DFT results

At the DFT-PBE level, ordered AgCl0.5Br0.5 in No. 227 shows a density ρ of 5.856 g/cc, an avg. NN distance r_NN of 2.846 Å and an a of 11.45 Å.

Experiment gives unstrained WSe2 (layer-type, P63/mmc) a band gap of 1.2 eV. At the GW (G₀W₀@PBE) level, 2H-tungsten(IV) selenide (-3% biaxial strain in the (0001) plane) shows a calculated band-gap energy of 1.20 eV.

At the HSEsol level, Li5TiP3 in C2/c shows a calculated minimum vertical band gap of 1.454 eV.

At the DFT (LDA) level, CuCdZn4O6 (copper cadmium zinc oxide) in No. 146 shows a calculated band-gap energy of 0.00 eV.

At the DFT-PBEsol level, Fe3NiO (iron nickel oxide) in No. 221 (remark: doubtful) shows a magnetic moment per atom of 1.56 μB per atom.

At the PET-OMat-S (machine-learned potential) level, rock salt calcium monosulfide in No. 225 (+2.4% biaxial strain in the (111) plane) shows a lowest optical phonon frequency at Γ (imaginary shown as negative) of 197.9 cm^-1.

At the GW (G₀W₀@PBE) level, SbVBr8 in No. 3 (remark: doubtful: the step to a band edge, which was taken from another method's bands, may not hold here) shows a calculated minimum vertical band gap of 1.182 eV.

As measured, NaAlO2 (Pna21) has a refractive index of 1.566 (at 589 nm). At the PBE+D3(BJ) level, α-sodium aluminum dioxide shows a relative permittivity ε_r (electronic contribution, averaged over directions) of 2.991, a n_avg (long-wavelength limit, mean over directions) of 1.730 and a birefringence (n_e − n_o) of -0.062.

According to DFT-PBE, intermetallic CoIr2 in No. 164 has a mean atomic volume of 13.5 Å³/atom.

At the DFT-PBEsol level, Si2GeC in P-4m2 shows a mean atomic volume of 15.0 Å³/atom.

According to DFT-PBE, CrTaO4 in Cmmm (-2% biaxial strain in the (001) plane) has a maximum distance from Ta to its first-shell neighbors of 2.011 Å and a strain along the (001) plane normal of 1.280 %.

At the MACE-MPA-0 (machine-learned potential) level, GaAl2As3 (gallium aluminum arsenide) in No. 44 shows a mean atomic volume of 23.5 Å³/atom.

At the HSE06@PBE level, Ba2Bi2O5 (barium bismuth oxide) in No. 14 (+2.4% biaxial strain in the (001) plane) shows a calculated band-gap energy of 2.87 eV.

In the lab, LiTaO3 (rhombohedral, R3c) shows a formation enthalpy of -1416 kJ/mol (powder, 298 K, oxide melt solution calorimetry with thermochemical cycle). According to DFT-PBE, lithium metatantalate in No. 63 has a formation energy from the elements of -2.58 eV atom⁻¹.

According to DFT-r2SCAN, a 2D sheet of TaWMoS6 (tantalum tungsten molybdenum sulfide) has a calculated band-gap energy of 0.00 eV.

At the RPBE level, Ga2NP in No. 115 shows a lowest optical phonon frequency at Γ (imaginary shown as negative) of 121.5 cm^-1.

At the DFT (LDA) level, ordered Sb2Se1.5Te1.5 in No. 12 shows a mean atomic volume of 29.0 Å³/atom.

According to DFT-PBE, a 2D sheet of vanadium(IV) selenide has a workfunction of 5.01 eV.

According to HSE06@PBE, ordered Ga0.2Al0.8As in No. 44 (+0.5% uniaxial strain along [001]) has a calculated band-gap energy of 2.01 eV.

According to DFT-PBEsol, a sheet of WMoS4 (+1.6% uniaxial strain along a shortest lattice vector) has an in-plane strain perpendicular to the loading direction of -0.358 %.

At the PW91 level, PbHgTe2 (lead mercury telluride) in No. 166 shows a density of electronic states g(E) within roughly 0.2 eV on either side of the Fermi level of 0.351 states/eV per atom and an average Fermi velocity of 6.309 10⁵ m/s.

According to DFT-PBEsol, barium zirconium selenide in No. 194 has a density ρ of 5.695 g/cc, an avg. NN distance r_NN of 2.841 Å, an a of 7.062 Å, a c lattice constant of 6.285 Å and an average Se-site bond length (2 nearest neighbors) of 2.668 Å.

According to RPBE, CdPbPSb in No. 160 has a formation energy from the elements of 0.15 eV atom⁻¹.

According to MS2, Co3Ni2Si10 (cobalt nickel silicide) in No. 71 has a mean atomic volume of 12.6 Å³/atom.

At the DFT-PBEsol level, BaCaSb4 in Pm (-1% biaxial strain in the (100) plane) shows a density of electronic states g(E) within roughly 0.2 eV on either side of the Fermi level of 0.270 states/eV per atom, an E_strain of 1.145 meV atom⁻¹ and an avg. in-plane stress (+ = tension) of -0.615 GPa.

At the DFT-PBEsol level, intermetallic Ti2PdZn in No. 123 shows a lowest optical phonon frequency at Γ (imaginary shown as negative) of 122.2 cm^-1.

In experiments on Na2MgPb (P63/mmc), the band gap is 0 eV (metallic, no gap). According to DFT-HSE06, Na2MgPb in P63/mmc has a calculated band-gap energy of 0.00 eV.

According to DFT-PBEsol, RuIrCuPt in P4mm (remark: without LO-TO splitting) has a highest phonon wavenumber at q = 0 (without LO–TO splitting) of 256 cm^-1.

According to MACE-MPA-0 (machine-learned potential), BaSrHfPbO6 in No. 216 has a mean atomic volume of 15.2 Å³/atom.

According to MACE-MPA-0 (machine-learned potential), MgZnO2 in P3m1 (+1.5% shear strain between [1-100] and [11-20]) (remark: without LO-TO splitting) has a highest phonon wavenumber at q = 0 (without LO–TO splitting) of 507 cm^-1.

In the lab, Cu4O3 (I41/amd) shows an ordered moment of 0.46 μB (for Cu, on Cu²⁺, the only magnetic site, by neutron diffraction, on a natural single crystal). According to DFT-PBE, Cu4O3 (copper oxide) in No. 141 (-4.5% biaxial strain in the (001) plane, other dimensions held) has a density of electronic states g(E) within roughly 0.4 eV on either side of the Fermi level of 0.414 states/eV per atom, a spin polarization near E_F of 6.70 %, a highest spin moment of any atom of 0.285 μB, an E_strain of 40.87 meV atom⁻¹ and an avg. in-plane stress (+ = tension) of -12.49 GPa.

At the DFT (LDA) level, TiSiN2O in No. 8 shows a directional harmonic mean hole mass ⟨1/m_h*⟩⁻¹ of 1.333 m₀.